DFT results

compound & symmetry & case & functional & remark & result & lab value \\
\hline
Ba₂ZrRuO₆ & Cmmm, no. 65 & lattice parameters set to Ba₂TiRuO₆ values & PBE & - & theoretical E_g 0.00 eV & - \\
NbTi3Si8 & Pmm2 & -1% uniaxial strain along [100] & PBEsol & - & atomic volume 14.0 Å^3/atom & - \\
Sn₄SSeTe₂ & P2/m, no. 10 & lattice parameters set to Pb₄SSeTe₂ values & PBE & - & incompressibility 32 GPa & - \\
GaAlAs2 & P3m1 & - & PBEsol & - & lattice constant a 4.000 Å; c-axis lattice parameter 13.16 Å; density ρ 4.490 g/cm^3; mean nearest-neighbour (NN) spacing 2.453 Å & - \\
CrMn₃Te₄ & C2/m, no. 12 & - & PBE & - & net spin moment 0.11 Bohr magnetons per atom & - \\
TiGeSi₂O₈ & P3m1, no. 156 & - & r2SCAN+rVV10 & doubtful & average electron effective mass 5.01 m_0 & - \\
CsCl-type MnAu & - & - & PBEsol+SOC & - & theoretical E_g 0.00 eV & MnAu (phase not stated): band gap = 0 eV (metallic, no gap) \\
Cu2AlSb & Pmn21 & -1.5% uniaxial strain along [001] & PBE & - & longest center-to-vertex distance in the Al coordination polyhedron 2.654 Å; average transverse strain 0.675 % & - \\
CuAu-I-type MnNi & - & at a pressure of 6 GPa & r2SCAN & doubtful: the run may have ended in a false, metastable or unconverged electronic or spin state & atomic volume 11.6 Å^3/atom & MnNi (P4/mmm) at ambient pressure: volume = 11.89 Å³/atom (diffraction) \\
LaAsTe & Pnma & +2.4% biaxial strain in the (001) plane & PET-OMat-S (machine-learned potential) & - & atomic volume 29.8 Å^3/atom & unstrained LaAsTe (Pnma): volume = 28.05 Å³/atom (153 K, diffraction) \\
SnS₂ & Imma, no. 74 & - & PBE+D3(BJ) & - & formation energy -0.35 eV per atom & SnS2 (berndtite, P-3m1): formation enthalpy = -149.8 kJ/mol (298 K) \\
ordered Si₀.₅Ge₂.₅P₄ & Pm, no. 6 & - & PET-MAD-S 1.6 (machine-learned potential) & - & wavenumber of the lowest-lying optical phonon at the Brillouin zone centre (negative if imaginary) -130.7 cm⁻¹ & - \\